DFT results

| compound | symmetry | case | functional | remark | cell volume per atom [Å³ per atom] | lab value |
|---|---|---|---|---|---|---|
| rock-salt RbCl | Fm-3m | - | vdW-DF2 | - | 36.2 | volume = 35.63 Å³/atom (diffraction) |
| CdNa2SiSe4 | I-42m | - | HSE06 | - | 28.1 | - |
| B7N5P2 | R3m | +1.5% biaxial strain in the (11-20) plane | PBEsol | - | 7.5 | - |
| Ga3In2N5 | R3m | -0.5% uniaxial strain along [11-20] | PBEsol | - | 13.0 | - |
| Cu2P2O7 | P21/c | - | r2SCAN | - | 10.8 | Cu2P2O7 (C2/m): volume = 10.91 Å³/atom (diffraction) |
| Ge7Si2C | R3m | - | PET-OMat-S (machine-learned potential) | - | 20.6 | - |
| Sc2IrCoGa4 | Amm2 | - | SG4 | - | 15.8 | - |
| ReLaK2N4 | I-4 | - | PET-OMat-S (machine-learned potential) | doubtful: it relaxed to a cell whose proportions differ from the given one's by over 8% | 21.2 | - |
| GaMn2VO6 | R3 | +1.6% biaxial strain in the (0001) plane | r2SCAN | - | 10.3 | - |
| Ba2Au5Sb2As | P-4m2 | - | PBEsol | - | 25.3 | - |
| Zn2Sn2SeTe3 | Cmmm | - | PBEsol | - | 25.8 | - |
| In2Bi2Te3S3 | Pm | - | HSE06+D3 | - | 29.1 | - |
| AuPt2 | Fd-3m | - | r2SCAN+SOC | - | 17.0 | - |
| Al2PSb | Pmc21 | - | HSE06 | - | 24.5 | - |
| alpha′-FeCo | - | +0.8% uniaxial strain along [001] | r2SCAN | - | 11.5 | unstrained FeCo (Pm-3m): volume = 11.66 Å³/atom (diffraction) |
| Zn3MnO4 | Pmmm | - | MACE-MPA-0 (machine-learned potential) | - | 10.6 | - |
| Hf2Ga3 | Cmcm | - | r2SCAN | - | 17.7 | Hf2Ga3 (Fdd2): volume = 17.53 Å³/atom (diffraction) |
| PtSnS4 | P-4m2 | - | optB88-vdW | - | 22.3 | - |
| RhCu7 | P-6m2 | - | GFN1-xTB (tight binding) | - | 15.1 | - |
| Ir2Pb5 | C2/c | - | HSE06 | - | 24.3 | - |
| C8H12P4 | P-1 | - | PET-MAD-S 1.6+D3(BJ) (machine-learned potential) | - | 12.1 | - |
| Mn6Bi2P | P-62m | no spin | PBEsol | - | 14.2 | - |
| Ta2Au3 | I4/mmm | +1% uniaxial strain along [100] | PBEsol | - | 17.0 | - |
| Mg2CdSn2S5 | R3m | - | PBEsol | - | 20.5 | - |